Computed values

Compound & Space group & System & Method & Atomic volume [Å³ per atom] & expt. \\
\hline
hexagonal strontium oxide & #194 & initial structure: P63/mmc & r2SCAN & 20.4 & SrO (Fm-3m): volume = 17.19 Å³/atom (298 K, diffraction) \\